Q: What does OFR2 give for In2BiS (space group R-3m) (remark: doubtful: it relaxed to a cell whose proportions differ from the given one's by over 8%)?
A: The density of states within about 0.2 eV of the Fermi energy is 0.462 states/eV per atom and the Fermi velocity averaged over the Fermi surface is 7.736 10⁵ m/s.

Q: What does HISS give for TaNb3Au2 (space group Amm2, No. 38) (in the unit cell of TaMo3Au2)?
A: The density of states within about 0.2 eV of the Fermi energy is 0.382 states/eV per atom.

Task: estimate the PBEsol result for YNiGe2 (space group Amm2, No. 38).
Answer: density of states within about 0.2 eV of the Fermi energy 0.511 states/eV per atom and Fermi velocity averaged over the Fermi surface 3.647 10⁵ m/s

Task: estimate the optB88-vdW result for HfSeTe (space group P63mc, No. 186).
Answer: density of states within about 0.2 eV of the Fermi energy 0.163 states/eV per atom

Task: estimate the optPBE-vdW result for CrB-type yttrium monosilicide (under uniaxial strain of -4.5% in the [010] direction).
Answer: density of states within about 0.2 eV of the Fermi energy 0.528 states/eV per atom, Fermi velocity averaged over the Fermi surface 4.342 10⁵ m/s, elastic strain energy 29.42 meV atom⁻¹ and uniaxial normal stress (compression negative) -9.807 GPa

Q: What does HSE06 give for RuNiCuAl3 (space group Amm2, No. 38)?
A: The density of states within about 0.2 eV of the Fermi energy is 0.371 states/eV per atom.

Task: estimate the r2SCAN-L result for B2 IrAl (space group Pm-3m).
Answer: density of states within about 0.2 eV of the Fermi energy 0.275 states/eV per atom and Fermi velocity averaged over the Fermi surface 3.663 10⁵ m/s

Q: What does SOGGA give for SrRh4P3 (space group P4/mmm)?
A: The density of states within about 0.2 eV of the Fermi energy is 0.339 states/eV per atom.

Task: estimate the PBEsol result for Cu3PTe4 (space group P-43m, No. 215).
Answer: density of states within about 0.2 eV of the Fermi energy 0.392 states/eV per atom, Hill shear modulus 18.22 GPa, Young's modulus (Voigt–Reuss–Hill average) 49.84 GPa, elastic stiffness coefficient c11 79.54 GPa, elastic stiffness coefficient c12 54.30 GPa and elastic stiffness coefficient c44 23.31 GPa

Task: estimate the HSE06 result for Pt5InAl4 (space group P4/mmm).
Answer: density of states within about 0.2 eV of the Fermi energy 0.218 states/eV per atom

Task: estimate the r2SCAN result for La5LuIn2N2 (space group I4/mmm, No. 139).
Answer: density of states within about 0.2 eV of the Fermi energy 0.470 states/eV per atom

Q: What does BEEF-vdW give for TaNb3C2N2 (space group P3m1, No. 156)?
A: The density of states within about 0.2 eV of the Fermi energy is 0.532 states/eV per atom.

Q: What does HSE06 give for NbTaV (space group Imma, No. 74)?
A: The density of states within about 0.2 eV of the Fermi energy is 0.877 states/eV per atom.

Q: What does WC give for D019 MoIr3 (+2.4% isotropic strain within the (11-20) plane)?
A: The density of states within about 0.2 eV of the Fermi energy is 0.648 states/eV per atom.

Q: What does HSE06 give for Pt3Li2 (space group P-3m1, No. 164)?
A: The density of states within about 0.2 eV of the Fermi energy is 0.257 states/eV per atom.

Task: estimate the MS-PBEl result for Ag2NiSi (space group P63/mmc, No. 194).
Answer: density of states within about 0.2 eV of the Fermi energy 0.456 states/eV per atom

Task: estimate the HSE06 result for Ta2VMoGa2 (space group P-4m2).
Answer: density of states within about 0.2 eV of the Fermi energy 0.264 states/eV per atom

Q: What does PBEsol give for VFeCoGa (space group F-43m, No. 216) (+1.6% equibiaxial strain in (001), other strain components zero)?
A: The density of states within about 0.2 eV of the Fermi energy is 0.808 states/eV per atom, the Fermi velocity averaged over the Fermi surface is 1.476 10⁵ m/s, the near-EF spin polarization is 81.70 %, the maximum spin magnetic moment on a single atom is 0.575 Bohr magnetons, the elastic strain energy is 8.358 meV atom⁻¹ and the mean biaxial stress (tension positive) is 7.116 GPa.

Task: estimate the r2SCAN+SOC result for hexagonal Sc3In (space group P63/mmc).
Answer: density of states within about 0.2 eV of the Fermi energy 1.782 states/eV per atom

Task: estimate the optPBE-vdW result for HfZrSi2As2 (space group P4mm, No. 99) (remark: doubtful).
Answer: density of states within about 0.2 eV of the Fermi energy 0.347 states/eV per atom

Q: What does HSE06 give for Li3Au4Zn (space group P4/mmm, No. 123)?
A: The density of states within about 0.2 eV of the Fermi energy is 0.226 states/eV per atom.

Task: estimate the vdW-DF-cx result for Zr2VSi2 (space group P4/mbm) (on the lattice of Nb2VSi2).
Answer: density of states within about 0.2 eV of the Fermi energy 0.501 states/eV per atom

Task: estimate the r2SCAN+D3(BJ) result for V2MoTe6 (space group C2/m) (-0.75% uniaxial strain along [010]) (remark: doubtful).
Answer: density of states within about 0.2 eV of the Fermi energy 0.342 states/eV per atom

Q: What does r2SCAN give for CSi7 (space group Amm2, No. 38)?
A: The density of states within about 0.2 eV of the Fermi energy is 0.058 states/eV per atom.

Q: What does TPSS give for CdO (cadmium monoxide) (space group Pm-3m, No. 221)?
A: The density of states within about 0.2 eV of the Fermi energy is 0.303 states/eV per atom and the Fermi velocity averaged over the Fermi surface is 1.516 10⁵ m/s.

Task: estimate the LDA result for Ti4NiAu (space group P4/mmm, No. 123).
Answer: density of states within about 0.2 eV of the Fermi energy 0.661 states/eV per atom

Q: What does r2SCAN give for Tl2CdSnTe3Se (space group Cm, No. 8)?
A: The density of states within about 0.2 eV of the Fermi energy is 0.370 states/eV per atom.

Q: What does BEEF-vdW give for NiAs-type SnCu (space group P63/mmc, No. 194)?
A: The density of states within about 0.2 eV of the Fermi energy is 0.349 states/eV per atom and the Fermi velocity averaged over the Fermi surface is 11.50 10⁵ m/s.

Q: What does MS1 give for Gd2Rh6BC (space group Fm-3m, No. 225)?
A: The density of states within about 0.2 eV of the Fermi energy is 0.512 states/eV per atom, the near-EF spin polarization is 22.22 % and the maximum spin magnetic moment on a single atom is 6.886 Bohr magnetons.

Task: estimate the PBEsol result for CaF2-type cobalt disilicide (-1% isotropic strain within the (001) plane).
Answer: density of states within about 0.2 eV of the Fermi energy 0.341 states/eV per atom, Fermi velocity averaged over the Fermi surface 7.476 10⁵ m/s, free-carrier plasma energy averaged over all directions 6.504 eV, ωp (basal plane) 6.462 eV, Drude plasma energy ħω_p along the c axis 6.587 eV and orientation-averaged ρλ product 9.172 10⁻¹⁶ Ω m²
When unstrained CoSi2 (Fm-3m) is measured, the plasma energy is 5.8 eV (optical).

Task: estimate the optB88-vdW result for TaNbSi2C4 (space group P3m1).
Answer: density of states within about 0.2 eV of the Fermi energy 0.383 states/eV per atom

Task: estimate the MS-PBEl result for FeAl (space group Imma) (+3% biaxial strain in the (001) plane, other dimensions held) (remark: doubtful: it relaxed to a cell whose proportions differ from the given one's by over 8%).
Answer: density of states within about 0.2 eV of the Fermi energy 0.550 states/eV per atom, Fermi velocity averaged over the Fermi surface 4.049 10⁵ m/s, near-EF spin polarization -36.18 %, maximum spin magnetic moment on a single atom 2.225 Bohr magnetons, elastic strain energy 23.38 meV atom⁻¹ and mean biaxial stress (tension positive) 9.161 GPa
When unstrained FeAl (Pm-3m) is measured, the ordered moment is 0 μB (for Fe).